Q: What does r2SCAN+rVV10 give for the barium lead chloride BaPb2Cl6 (space group P-62c)?
A: The density is 5.39 g/cm³ and the cohesive energy is 3.79 eV/atom.

Experimentally, MnO2 (phase not stated) has a formation enthalpy of -124.5 kcal/mol (298 K, crystalline).
Task: estimate the DFT-PBE result for MnO2 (space group P2/m).
Answer: formation energy -1.6 eV/atom

Task: estimate the PBEsol+DMFT at 600 K, paramagnetic result for the actinium cobalt oxide AcCoO3 (space group Pm-3m) (double counting: following, kelvin: 600).
Answer: paramagnet's gap by DMFT 0.0 eV, paramagnet's largest lasting local moment along one axis by DMFT 1.7 μB and largest instantaneous local moment along one axis by DMFT 2.06 μB

Task: estimate the DFT-r2SCAN result for LuThPt2 (space group Pmn21).
Answer: density 14.66 g/cm³, energy above competing phases 31 meV/atom, cohesive energy 6.74 eV/atom and states at Fermi level 0.73 per eV per atom

Q: What does DFT-HSE06 give for the cesium barium tantalum oxide Cs2BaTa2O7 (space group I4/mmm)?
A: The calculated band gap is 3.6 eV.

Task: estimate the r2SCAN+rVV10 result for the sodium chromium sulfide NaCrS2 (space group Fd-3m).
Answer: calculated least direct gap 1.81 eV

Task: estimate the DD-r2SCANH with spin-orbit coupling result for Rb3LuBr6 (space group R-3c).
Answer: excess of the least direct gap over the band gap by DD-r2SCANH 0.01 eV

Task: estimate the r2SCAN+rVV10 result for the magnesium chromium vanadium oxide Mg2CrV2O6 (space group C2).
Answer: formation energy -2.7 eV/atom

Task: estimate the r2SCAN+rVV10 result for CoNiSb2 (space group P-3m1).
Answer: density 9.03 g/cm³, energy above competing phases 27 meV/atom, cohesive energy 4.03 eV/atom and states at Fermi level 0.52 per eV per atom

In experiments on RbF (rock salt, Fm-3m), the band gap is 10.3 eV (mostly low-temperature values).
Q: What does DFT-PBE give for RbF (space group P63/mmc)?
A: The calculated band gap is 4.8 eV.

Task: estimate the r2SCAN+rVV10 result for Cu4IBr2Cl (space group P-42m).
Answer: bulk modulus 53 GPa

Task: estimate the r2SCAN+U+rVV10 result for TlMnO(OH)3 (space group C2).
Answer: volume 11 Å³/atom

When Hg3O2Cl2 (P21/c) is measured, the volume is 19.73 Å³/atom (diffraction).
Q: What does r2SCAN+rVV10 give for Hg3O2Cl2 (space group P-1)?
A: The volume is 21 Å³/atom.

Q: What does r2SCAN+rVV10 give for Hg3CoO2F6 (space group R-3m)?
A: The density is 8.32 g/cm³, the energy above competing phases is 60 meV/atom, the cohesive energy is 2.99 eV/atom and the states at Fermi level is 0.36 per eV per atom.

Q: What does DFT-HSE06 give for the thallium silver hafnium telluride Tl2Ag2HfTe4 (space group C222)?
A: The calculated band gap is 1.6 eV.

Q: What does DFT-PBE give for the dysprosium platinum aluminum silicide Dy2PtAl6Si4 (space group R-3m) (remark: 4f levels left out)?
A: The calculated band gap is 0.0 eV.